First-principles data

According to PBEsol, Ge substituting for Al (site 1 of 2) in Al2B3N5 (Cm) (1 in 6) has a substitution energy E_sub of 4.4 eV.

At the PBEsol level, a 2D form of ordered Bi₂Te₁.₅S₁.₅ shows an effective mass of electrons of 0.13 m₀.

At the PET-OMat-S (machine-learned potential) level, Pt₃S₂SeTe₃ (R3) shows an elastic constant C44 of 30.83 GPa, a highest Γ-point phonon frequency of the simulation cell of 254.3 1/cm, a Poisson's ratio from the Hill-averaged bulk and shear moduli of 0.223, a polycrystalline longitudinal sound velocity of 3.223 km/s, an isotropic aggregate VS of 1.925 km/s and an elastic-constant Debye temperature TD of 224.4 K.

At the r2SCAN level, the (010) surface plane of Na₂SeO₄ (disodium selenate) (Fddd) (12.9 Å thick film) shows a γ_surf of 0.4 J/m².

According to PBE+D3(BJ), a neutral vacancy on the Se sublattice (V_Se) (site 2 of 3) in Mo₃S₅Se₃W (Cm) (relative to the pure elements, supercell of 24 atoms) has a formation enthalpy of 2.9 eV.

According to HSE06, a (010)-oriented AsIn₃Sb₂ surface (Imm2) (13.5 Å thick film) has an electron affinity of 3.9 eV.

At the PBE0@PBE level, a 2D form of BiCdClO₂ shows an ionization potential of 8.1 eV.

According to PBE, the (100) surface of ZrO2 (P42/nmc) (3.6 Å film) has an ionization potential of 6.1 eV.

According to SevenNet-0 (machine-learned potential), a (100)-oriented AgCuZr₄ surface (C2/m) (11.4 Å thick film) has a γ_surf of 1.8 J/m².

At the r2SCAN level, a (110)-oriented Cs₂F₃H₃Pt surface (Fmm2) (12.4 Å thick film) shows a film thickness (nucleus to nucleus) of 11.74 Å and a minimum distance between any two atoms of 1.537 Å.

According to PBE+D3(BJ), a neutral Mg antisite on the Zn site (Mg_Zn) in ordered Mg₀.₅Zn₀.₅Cl₂ (P2/m) (24-atom simulation cell) has an average outward relaxation of the first-neighbor shell around the defect of 0.022 Å and a displacement d_max of the most displaced host atom of 0.026 Å.

At the MS2 level, Na₂O₆TiW (R3) shows a mean atomic volume of 11 Å³/atom.

At the PBE level, a (100)-oriented C₂GeSi₂Sn surface (I4̄m2) (7.0 Å thick film) shows a mean nearest-neighbour distance of 2.025 Å, a film thickness (nucleus to nucleus) of 5.577 Å and a minimum distance between any two atoms of 1.812 Å.

According to GFN1-xTB (tight binding), C₇Si₆Sn (R3m) has a bulk modulus K of 201 GPa.

According to PBEsol, α-quartz germanium(IV) oxide (P3₂21) has a theoretical density of 4.252 g/cm^3, a mean nearest-neighbour distance of 1.752 Å, a unit-cell edge length a of 4.987 Å, a unit-cell parameter c of 5.691 Å and a Ge–neighbour distance averaged over the 4 closest atoms of 1.755 Å. Experiment gives it a density of 4.228 g/cm³ (α-quartz type, 298 K) and a = 4.989, c = 5.653 Å (298 K, diffraction).

At the PBEsol level, a neutral Zr antisite on the vanadium site (Zr_V) in VZr (Pm3̄m) (supercell size: 32 atoms, chemical potential limit: Zr-rich) shows a formation enthalpy of 0.6 eV.